compound, space group, case, method, remark, result, measured
BaCaAs2, P-6m2, -1% uniaxial deformation along [1-100], HSEsol+SOC, -, "calculated direct band gap 1.021 eV; energy relative to the unstrained structure 0.579 meV atom⁻¹; uniaxial stress (+ tensile, − compressive) -0.609 GPa", -
Rb2LiRhBr6, P-3m1, +1% uniaxial deformation along [11-20], r2SCAN, -, ε_s 7.8, -
AuCN, P6mm, -, optB88-vdW, without LO-TO splitting, top zone-centre optical mode 2208 cm⁻¹, "highest zone-centre phonon = 2236 cm⁻¹ (powder, infrared spectroscopy)"
RhPtZnSn, Pmmm, -, HSE06, doubtful, mean Fermi speed 10.90 10⁵ m/s, -